Within PET-OMat-S (machine-learned potential), zinc pyroarsenate (C2/m) is found to have a volume of 12.5 Å³/atom. In the lab, Zn2As2O7 (C2/c) shows a volume of 12.13 Å³/atom (240 K, diffraction). AgInIrMg (F-43m) was studied in MACE-MPA-0 (machine-learned potential), where its volume equals 17.4 Å³/atom. Ga3BAs4 (R3m) was studied in DFT-r2SCAN, where its volume equals 20.5 Å³/atom. Within DFT-HSE06, S5TeZn6 (Cm) (uniaxial [010] strain of +2%) is found to have a volume of 21.5 Å³/atom. Within PET-MAD-S 1.6 (machine-learned potential), IrNbTaTi (F-43m) is found to have a volume of 16.3 Å³/atom. Within DFT-PBEsol, N2Ta3 (R-3c) is found to have a volume of 12.1 Å³/atom. AlCoMn2 (F-43m) (-1.5% (110) biaxial strain) was studied in DFT-HSE06 (remark: doubtful: the run may have ended in a false, metastable or unconverged electronic or spin state), where its volume equals 12.9 Å³/atom. AlAsGa4Sb4 (I-4m2) was studied in MS0, where its volume equals 27.8 Å³/atom.